Computed values

Crystal  Symmetry  Case  measured  Theory  Remark  Result
scandium tantalate (ScTaO4)  Pbcn  -  -  MACE-MPA-0 (machine-learned potential)  -  shear modulus (Hill average) 104.0 GPa; Young's modulus (Hill average) 264.5 GPa; Poisson's ratio (Hill average) 0.272; longitudinal speed of sound in a polycrystal 6.993 km/s; transverse speed of sound in a polycrystal 3.912 km/s; elastic Debye temperature 569.3 K
Nb2Mo3  C2/m  +2% uniaxial strain along [100]  -  MACE-MPA-0 (machine-learned potential)  -  volume 16.7 Å³/atom
HfN  P63/mmc  -  -  DFT-PBE  -  density of states within about 0.2 eV of the Fermi level 0.388 states/eV per atom; mean Fermi velocity 4.902 10⁵ m/s
PbBaOS  R3m  +2% [0001] uniaxial strain, lateral dimensions fixed  -  DFT-PBE  doubtful  hole mass (harmonic mean over directions) 0.714 m_e
boron nitride (BN)  P63/mmc  NiAs-type before relaxation  BN (hexagonal, P63/mmc): band gap = 6.4 eV (approximate)  HSE06@PBE  -  calculated band gap 2.64 eV
ReMo3S4Te4  Pm  (001) in-plane biaxial strain of +1.6%  -  r²SCAN+D3(BJ)  -  longest distance from Re to its first shell of neighbours 2.913 Å; strain normal to the (001) plane -1.428 %
molybdenum trioxide (MoO3)  Ama2  -  MoO3 (orthorhombic alpha-MoO3, Pnma): smallest direct gap = 3.2 eV (nanostructure, diffuse reflectance spectroscopy)  r²SCAN+rVV10  -  calculated smallest direct gap 3.559 eV
germanium dioxide (GeO2)  C2221  (001) in-plane biaxial strain of -2%  unstrained GeO2 (rutile, P42/mnm): band gap = 4.68 eV (10 K, optical absorption)  HSE06@PBE  -  calculated band gap 5.39 eV
MgSn3O4  Pm  -  -  PET-OMat-S (machine-learned potential)  -  lowest optical phonon at the zone centre (negative if imaginary) 38.89 cm⁻¹
PtTiS4  P2/m  -  -  GW (G0W0@PBE)  -  calculated smallest direct gap 1.038 eV
Ge4SSe3  Pmm2  -  -  PBE0@PBE  -  calculated smallest direct gap 1.616 eV
Sr2HfTiO6  P4/m  -  -  DFT-PBEsol  -  mean electron effective mass 0.64 m_e
SnTi2  P63/mmc  -  -  DFT-PBEsol  -  formation energy -0.40 eV/atom
SnGe4SeTe4  Cm  (100) in-plane biaxial strain of -3%  -  hybrid DFT (HSE06)  -  calculated smallest direct gap 0.799 eV
rock salt indium nitride  Fm-3m  at the lattice parameters of ZrN  unstrained InN (P63mc): band gap = 0.7 eV (300 K, direct)  DFT (r2SCAN)  -  calculated smallest direct gap 1.786 eV
AuCo4In3  P-6m2  -  -  DFT-PBEsol  -  lattice constant a 2.885 Å; lattice constant c 18.04 Å; density 9.921 g/cm³; mean distance to the nearest neighbour 2.567 Å; shortest distance from In to its first shell of neighbours 2.757 Å; longest distance from In to its first shell of neighbours 2.885 Å
Mg3SbH3  Pm-3m  -  -  HSE06@PBE  -  calculated band gap 2.18 eV
MnAg2SiO4  P-3m1  (0001) in-plane biaxial strain of +3%  -  PBE+D3(BJ)  -  density of states within about 0.2 eV of the Fermi level 0.231 states/eV per atom; spin polarisation near the Fermi level -63.02 %; largest spin moment on one atom 2.615 μB; mean in-plane stress, positive in tension 9.616 GPa
Ni3Co  P4/mmm  -  Co0.25Ni0.75 (alloy, Fm-3m): saturation moment per atom = 0.89 μB  rSCAN  -  net magnetic moment 0.97 μB/atom
HgCdTe2  P3m1  -  -  PET-OMAD-S (machine-learned potential)  without LO-TO splitting  highest zone-center phonon frequency 143 cm-1
ZnCd2MgO4  Pm  (100) in-plane biaxial strain of +1.6%  -  MACE-MPA-0 (machine-learned potential)  -  volume 14.5 Å³/atom
InAl7N8  P3m1  on the lattice of GaAl7N8  -  DFT-PBE  -  hole mass (harmonic mean over directions) 0.847 m_e
Ir2Pt2GeSi3  Pm  -  -  MACE-MPA-0 (machine-learned potential)  -  bulk modulus 192 GPa
Mg2GeSiN4  P21  (010) in-plane biaxial strain of +1%  -  DFT-PBEsol  -  hole mass (harmonic mean over directions) 1.549 m_e; energy relative to the unstrained cell 2.375 meV/atom; mean in-plane stress, positive in tension 3.489 GPa
AlBe  P-6m2  P = 8 GPa  -  PBE+D3(BJ)  -  density of states within about 0.2 eV of the Fermi level 0.384 states/eV per atom
VTaTi2S8  Cmm2  -  -  DFT-PBE  -  density of states within about 0.4 eV of the Fermi level 0.459 states/eV per atom; spin polarisation near the Fermi level 37.04 %; largest spin moment on one atom 1.050 μB
Co3Mn  Pm-3m  -  -  PW91  doubtful  density of states within about 0.2 eV of the Fermi level 2.011 states/eV per atom; mean Fermi velocity 2.109 10⁵ m/s
Bi4Cr2CaSr  P4mm  -  -  DFT-PBE  not the ground state; doubtful  density of states within about 0.2 eV of the Fermi level 0.553 states/eV per atom
orthorhombic perovskite barium titanate  -  (001) in-plane biaxial strain of +3%  BaTiO3 (Amm2): a = 3.99, b = 5.669, c = 5.682 Å (diffraction, on the paper's own axes); unstrained BaTiO3 (perovskite, P4mm): density = 6.02 g/cm³  DFT-PBEsol  -  lattice constant a 4.073 Å; lattice constant b 5.824 Å; lattice constant c 5.598 Å; density 5.832 g/cm³; mean distance to the nearest neighbour 2.069 Å; shortest distance from Ba to its first shell of neighbours 2.718 Å
Cd4Rh2HgSi  R3m  -  -  PET-OMAD-S (machine-learned potential)  -  volume 19.2 Å³/atom
wurtzite gallium nitride  P63mc  (0001) in-plane biaxial strain of +3%  unstrained GaN (P63mc): volume = 11.52 Å³/atom (diffraction)  Tersoff (force field)  -  volume 11.9 Å³/atom
ScInO3  R32  -  -  vdW-DF-cx  doubtful: it includes the strain energy of another functional's geometry  formation energy -2.71 eV/atom